Compound, Symmetry, System, Theory, Remark, Result, measured
lutetium(III) nitride, "Fm-3m, No. 225", -, DFT-PBEsol, -, lattice parameter a 4.710 Å; density 12.01 g/cm³; avg. NN distance rNN 2.355 Å, "a = 4.76 Å, density 11.59 g/cm³ (NaCl type)"
InBNAs, "R3m, No. 160", keeping the InBNP lattice, PET-OMAD-S (machine-learned potential), -, lowest zone-center optical phonon frequency (negative if imaginary) 102.9 cm^-1, -
KSe3Br, "R3m, No. 160", -, SCAN, -, calculated energy band gap 1.2 eV, -
InGaNAs, R3m, -, DFT-PBEsol, without LO-TO splitting, top zone-centre optical mode 472 cm^-1, -
β-Li3N, P63/mmc, "+3% uniaxial strain along [1-100], other dimensions held", DFT-PBEsol, -, "energy relative to the unstrained structure 2.643 meV atom⁻¹; σ (uniaxial, tension positive) 3.154 GPa", -
hcp Re, P63/mmc, +1.2% biaxial strain in the (0001) plane, DFT-PBEsol, -, "bulk resistivity × MFP, basal plane 6.683 10⁻¹⁶ Ω m²; ρ0λ along c 4.550 10⁻¹⁶ Ω m²; energy relative to the unstrained structure 9.808 meV atom⁻¹; mean in-plane normal stress in the tension-positive convention 8.370 GPa", -
ordered Ta0.5Nb0.5P, "P4/mmm, No. 123", -, PET-OMAD-S (machine-learned potential), -, cell volume per atom 16 Å³/atom, -
cubic aluminum monophosphide, -, at 3 GPa, GW (G₀W₀@PBEsol), -, calculated minimum vertical band gap 4.428 eV, AlP (F-43m) at ambient pressure: smallest direct gap 3.62 eV
SrCAs2, "R-3m, No. 166", -, DFT-PBEsol, -, average electron effective mass 0.20 m0, -
sodium hydrogen fluoride, "R-3m, No. 166", -, HSE06@PBE, -, calculated minimum vertical band gap 9.148 eV, -
Ta2CuAl, "P4/mmm, No. 123", -, DFT (r2SCAN), -, "bulk resistivity × MFP, basal plane 8.431 10⁻¹⁶ Ω m²; ν_VRH 0.318; longitudinal sound speed in the polycrystalline material 4.808 km/s; transverse wave speed cT in a polycrystalline solid 2.486 km/s; ΘD (elastic) 331.2 K", -
HfAu2In, "Fm-3m, No. 225", -, PET-OMAD-S (machine-learned potential), -, cell volume per atom 19 Å³/atom, volume 17.28 Å³/atom (diffraction)
elemental sodium, "Im-3m, No. 229", -, DFT-PBEsol, -, cell volume per atom 36 Å³/atom, "volume 37.71 Å³/atom (5 K, diffraction)"
C, Fd-3m, -, rSCAN, -, cell volume per atom 6 Å³/atom, volume 5.67 Å³/atom (diffraction)
D022 TiAl3, I4/mmm, "+1.6% uniaxial strain along [001], other dimensions held", DFT-PBEsol, -, N(E) within ~0.2 eV of EF 0.415 states/eV per atom; mean Fermi velocity ⟨vF⟩ 4.806 10⁵ m/s; free-carrier plasma energy averaged over all directions 4.282 eV; ωp (basal plane) 4.431 eV; unscreened plasma frequency along c 3.966 eV; ρ0λ averaged over transport directions 14.55 10⁻¹⁶ Ω m², -
MoP, P-6m2, "+1.5% uniaxial strain along [1-100], other dimensions held", DFT-PBEsol, -, dimensionless electron–phonon coupling λel-ph 0.269; electron MFP at 300 K 10.69 nm, -
A15 Nb3Sn, Pm-3n, +1.5% biaxial strain in the (001) plane, DFT (LDA), -, N(E) within ~0.2 eV of EF 1.310 states/eV per atom, -
In2NP, R3m, -, BLYP, -, N(E) within ~0.2 eV of EF 0.115 states/eV per atom, -
rock-salt TiN, Fm-3m, at 1.5 GPa, RPBE, -, cell volume per atom 10 Å³/atom, TiN (Fm-3m) at ambient pressure: volume 9.51 Å³/atom (diffraction)
half-Heusler titanium cobalt antimonide, -, -, DFT (r2SCAN), -, hole eff. mass (directional harmonic avg.) 0.708 m0, "hole mass 1.9 m_e (half-Heusler C1b, single crystal, heavy holes, ARPES)"
ordered Mg0.5Zn0.5Te, "P-4m2, No. 115", -, DFT-PBEsol, -, calculated minimum vertical band gap 1.528 eV, -
LiIS3, "P63, No. 173", -, PBE0, -, calculated minimum vertical band gap 3.258 eV, -
Mo3Al5, "P4/mmm, No. 123", -, DFT-PBEsol, doubtful: the cell is unstable against strain in DFT, elastic stiffness constant C11 176.2 GPa; elastic stiffness constant C12 212.8 GPa; elastic stiffness constant C13 107.5 GPa; elastic stiffness constant C33 255.6 GPa; elastic stiffness constant C44 85.11 GPa, -
rock-salt ZnS, Fm-3m, -, DFT-PBEsol, -, density 5.131 g/cm³; avg. NN distance rNN 2.508 Å; lattice parameter a 5.015 Å; minimum pair distance r_min around Zn sites 2.508 Å, ZnS (phase not stated): density 4.102 g/cm³